Compound; Symmetry; Functional; Remark; Formation energy [eV/atom]; experiment
In5P2As2Sb; Imm2; PBE+D3(BJ); -; -0.15; -
monoclinic Ti3Al8; C2/m, #12; DFT (PBEsol); doubtful: it includes the strain energy of another functional's geometry; -0.35; -
GeBiSbTe4; R3m; DFT-LDA; doubtful: it includes the strain energy of another functional's geometry; -0.12; -
CuSnO2; P4mm; PBEsol+D3; doubtful: it includes the strain energy of another functional's geometry; -0.82; -
cubic LiRuGa2; Fm-3m, #225; DFT (PBE); -; -0.34; -
orthorhombic NbWMo2S8; Pmm2, #25; rev-vdW-DF2; -; -1.08; -
monoclinic SnSi5GeC5; Pm, #6; PET-MAD-S 1.6 (machine-learned potential); -; 0.19; -
zinc-blende AlAs; -; PBE+D4; doubtful: it includes the strain energy of another functional's geometry; -0.41; formation enthalpy -27.8 kcal/mol (298 K)
monoclinic ordered Ti0.5Zr0.5O2; P21, #4; DFT (PBE); -; -3.18; ZrTiO4 (orthorhombic alpha-PbO2 type, disordered, Pbcn): formation enthalpy -2015 kJ/mol, or -3.481 eV/atom (powder, 298 K, oxide-melt solution calorimetry with tabulated oxide enthalpies)
monoclinic ordered Cs0.25Rb0.75GaS2; C2, #5; r2SCAN meta-GGA; -; -1.22; -
orthorhombic Pd3PtSiGe3; Imm2, #44; r2SCAN meta-GGA; -; -0.39; -
zinc-blende HgSe; F-43m, #216; r2SCAN meta-GGA; doubtful; -0.24; formation enthalpy -0.29544 eV/atom (α, 298 K)